## MnNiGa in P63/mmc
r²SCAN results
average volume per atom: 13.0 Å^3/atom

## Ca2TiGeO6 in Fm-3m
GGA-PBEsol results
average volume per atom: 10.9 Å^3/atom

## Hf3Ti3Mo2Ga4 in C2/m
SevenNet-0 (machine-learned potential) results
average volume per atom: 17.3 Å^3/atom

## Zr2VW in R-3m
r²SCAN results
average volume per atom: 18.9 Å^3/atom

## MoPtGe in P21/m
PET-OMat-S (machine-learned potential) results
average volume per atom: 15.7 Å^3/atom

## NH4At in Imm2, +1% biaxial strain in the (001) plane
r²SCAN results
average volume per atom: 17.4 Å^3/atom

## MgTiAg4 in Cmmm
HSE results
average volume per atom: 17.3 Å^3/atom

## MgBe2SeS2 in Cc
GGA-PBEsol results
average volume per atom: 17.6 Å^3/atom

## TaRh2 in Cmcm, -1.2% biaxial strain in the (010) plane
r2SCAN+SOC results
average volume per atom: 14.8 Å^3/atom

## Bi2O2Se in I4/mmm, at 10 GPa
PET-OMAD-S (machine-learned potential) results
average volume per atom: 16.5 Å^3/atom
expt.: Bi2O2Se (I4/mmm) at ambient pressure: volume 18.49 Å³/atom (diffraction)

## HfIr2Cu in P4/mmm, #123
HSE results
average volume per atom: 14.8 Å^3/atom

## HfNb3S8 in C2/m, #12
vdW-DF3-opt2 results
average volume per atom: 19.5 Å^3/atom

## Cd3Mn3Se4Te2 in P3m1, #156
r2SCAN+rVV10 results
remark: not the ground state
average volume per atom: 28.9 Å^3/atom

## ordered Sn0.5Ge0.25Si0.25 in Pmm2, #25, -1.5% uniaxial strain parallel to [010]
SevenNet-0 (machine-learned potential) results
remark: doubtful: it relaxed to a cell whose proportions differ from the given one's by over 8%
average volume per atom: 28.2 Å^3/atom

## Ta2MnFeRu4 in I4/mmm, #139
HSE12s results
average volume per atom: 14.7 Å^3/atom

## silicon ditelluride in I-42d, #122
GGA-PBEsol results
average volume per atom: 32.4 Å^3/atom

## Au2Al3 in P-3m1
EAM (force field) results
average volume per atom: 19.3 Å^3/atom

## SrGaH5 in F-43m, #216
GGA-PBEsol results
average volume per atom: 10.2 Å^3/atom

## FeRh2In in P4/mmm, #123, -1.5% uniaxial strain parallel to [100]
N12 results
average volume per atom: 14.7 Å^3/atom

## Zr2STe2Se in Cm
r2SCAN+D3(BJ) results
average volume per atom: 27.9 Å^3/atom

## Hf2CSn in R-3m, #166
vdW-DF2 results
average volume per atom: 18.8 Å^3/atom

## ZrNiAuAl in P-3m1, #164
HSE results
average volume per atom: 16.4 Å^3/atom

## Cs2Ga2BiAsO in Cm
SevenNet-l3i5 (machine-learned potential) results
average volume per atom: 31.6 Å^3/atom

## Hf3C in Immm, #71
r2SCAN+SOC results
average volume per atom: 18.2 Å^3/atom

## MgCd2WN4 in I-42m, #121
r²SCAN results
average volume per atom: 14.5 Å^3/atom

## LaCu2Ag3 in P6/mmm, #191
SevenNet-l3i5 (machine-learned potential) results
average volume per atom: 19.6 Å^3/atom

## B33 ZrNi
PET-OMAD-S (machine-learned potential) results
average volume per atom: 16.1 Å^3/atom
expt.: volume 16.65 Å³/atom (diffraction)

## In2Al5P3Sb4 in R3m
HSE results
average volume per atom: 26.8 Å^3/atom

## Ge3C in C2/m, #12
GFN1-xTB (tight binding) results
average volume per atom: 18.1 Å^3/atom

## Hf3Al2B4 in R32
GGA-PBEsol results
average volume per atom: 12.2 Å^3/atom

## NbCo2Si2 in I4/mmm, #139
r²SCAN results
average volume per atom: 12.6 Å^3/atom

## BaYPd2Ga2 in P-3m1, #164
HSE results
average volume per atom: 23.7 Å^3/atom